DFT results

NiTe (nickel(II) telluride) in P6₃/mmc, with the lattice vectors of CrTe | PW91 | net spin moment 0.0 μB/atom
Hf₂TiS₆ (hafnium titanium sulfide) in P3̄m1, (0001) plane strained biaxially by +0.8% | DFT-LDA | computed band gap Eg 0.2 eV
Zr₂WVN₄ (zirconium tungsten vanadium nitride) in Cm | r2SCAN+rVV10 (remark: doubtful: it includes the strain energy of another functional's geometry) | E_form -1.2 eV per atom
anti-NiAs-type niobium nitride, -1% [0001] uniaxial strain | DFT (PBE) | DOS near EF (about ±0.2 eV) 0.210 states/eV per atom | average band velocity magnitude at EF 4.656 10⁵ m/s | elastic strain energy 1.907 meV atom⁻¹ | axial stress under uniaxial loading (tensile positive) -5.596 GPa
C in Fd-3m | r2SCAN+rVV10 | mean atomic volume 6 Å^3/atom [experimental value: volume 5.67 Å³/atom (diffraction)]
MoTe2, sheet, +0.5% biaxial strain in its plane | r2SCAN meta-GGA | computed band gap Eg 1.1 eV
Ru-Co-Ni-Al compound Ru₄CoNiAl₆ in Cmmm | DFT-LDA | largest local magnetic moment (spin contribution) 0.165 μ_B
ordered Mg₂SbBr₀.₅Cl₀.₅ in P2/m | r2SCAN meta-GGA (remark: doubtful: it includes the strain energy of another functional's geometry) | E_form -1.0 eV per atom